Q: What does DFT-PBEsol give for SnNiMo [P63/mmc]?
A: The mean atomic volume is 15.1 Å3/atom.

Task: estimate the DFT-HSE06 result for MoSi2-type Au2Al [I4/mmm] (+0.8% uniaxial strain along [110]).
Answer: density of electronic states g(E) within roughly 0.2 eV on either side of the Fermi level 0.210 states/eV per atom, average electron speed at the Fermi level 13.03 10⁵ m/s, E_strain 0.291 meV/atom and applied uniaxial stress (σ > 0 for tension) 0.662 GPa

Q: What does DFT-HSE06 give for WTiSi3C5 [P3m1] (remark: doubtful: the cell's symmetry or starting geometry may have kept it from a lower structure)?
A: The lowest optical phonon frequency at Γ (imaginary shown as negative) is -166.3 cm^-1.

Task: estimate the r2SCAN+D3(BJ) result for TlCdF6 [P-1].
Answer: density of electronic states g(E) within roughly 0.2 eV on either side of the Fermi level 0.563 states/eV per atom

Q: What does DFT-HSE06 give for MnP-type NiSi [Pnma]?
A: The mean atomic volume is 11.8 Å3/atom.
Measurements on it find a volume of 12.15 Å³/atom (diffraction).

Task: estimate the DFT-PBEsol result for SnGe2SiO8 [Cmmm].
Answer: static refractive index n(0) averaged over directions 2.060

Q: What does GFN1-xTB (tight binding) give for ZrW2S5Se [Cm] (at 6 GPa)?
A: The mean atomic volume is 17.2 Å3/atom.

Task: estimate the PET-MAD-S 1.6 (machine-learned potential) result for HfSSe [P-3m1] (remark: doubtful: it includes the strain energy of another functional's geometry).
Answer: ΔE_f -1.69 eV atom⁻¹

Q: What does DFT-PBEsol give for zinc-blende BeS [F-43m] (+3% biaxial strain in the (001) plane, other dimensions held)?
A: The lowest optical phonon frequency at Γ (imaginary shown as negative) is 528.9 cm^-1.

Task: estimate the rev-vdW-DF2 result for GaIn2AsSb2 [P3m1].
Answer: ΔE_f -0.11 eV atom⁻¹

Task: estimate the PET-OMat-S (machine-learned potential) result for RhV8 [I4/mmm].
Answer: mean atomic volume 13.4 Å3/atom

Q: What does PET-OMat-S (machine-learned potential) give for TiGe3C4 [R3m]?
A: The bulk elastic modulus is 158 GPa.

Task: estimate the DFT-r2SCAN result for Mo5Ti3 [C2].
Answer: crystal density 8.229 g cm⁻³, ⟨d_NN⟩ 2.673 Å, unit-cell parameter a 5.402 Å, b 9.071 Å, unit cell dimension c 5.418 Å and β (conventional cell) 108.6 °

Q: What does DFT-HSE06 give for greenockite (CdS)?
A: The calculated bandgap is 1.99 eV.
When it is measured, the band gap is 2.4 eV (greenockite).

Task: estimate the DFT-r2SCAN result for CoRhV6 [Pm-3].
Answer: total EPC strength λ 0.262 and electron MFP at 300 K 6.146 nm

Task: estimate the DFT-r2SCAN result for K2TaBiO6 [Fm-3m] (remark: doubtful).
Answer: hole effective mass (harmonic mean over directions) 1.425 m_0

Task: estimate the SOGGA result for W2SeSTe2 [P1].
Answer: hole effective mass (harmonic mean over directions) 1.182 m_0

Q: What does GFN1-xTB (tight binding) give for r-BN (-1% biaxial strain in the (0001) plane) (remark: without LO-TO splitting)?
A: The highest-frequency Γ mode without LO–TO splitting is 1316 cm^-1.
As measured, unstrained BN (rhombohedral, ABC stacking, R3m) has a highest zone-centre phonon of 1366 cm⁻¹ (powder, Raman spectroscopy).

Task: estimate the MS1 result for NaAlSnSe4 [I-4].
Answer: mean atomic volume 30.5 Å3/atom

Q: What does mBEEF give for L12 Mn3Ge (+2% biaxial strain in the (001) plane, other dimensions held)?
A: The calculated bandgap is 0.00 eV.
In experiments on unstrained Mn3Ge (phase not stated), the band gap is 0 eV (a metal, no gap).

Task: estimate the M05-2X result for CsAlSi [P63/mmc].
Answer: calculated bandgap 2.16 eV

Q: What does HISS give for Mo3WO12 [Cm]?
A: The calculated smallest direct gap is 2.959 eV.

Task: estimate the DFT-PBEsol result for SnCo2Ti [Fm-3m] (on the lattice of HfCo2Sn).
Answer: density of electronic states g(E) within roughly 0.2 eV on either side of the Fermi level 0.334 states/eV per atom, average electron speed at the Fermi level 3.170 10⁵ m/s, DOS spin polarization near E_F 68.95 % and largest local magnetic moment (spin contribution) 1.069 μ_B
Experimentally, unstrained SnCo2Ti (Fm-3m) has an ordered moment of 1.03 μB (for Co, Moment per Co).

Q: What does revTPSS give for Pt3Te2 [R32]?
A: The density of electronic states g(E) within roughly 0.2 eV on either side of the Fermi level is 0.300 states/eV per atom.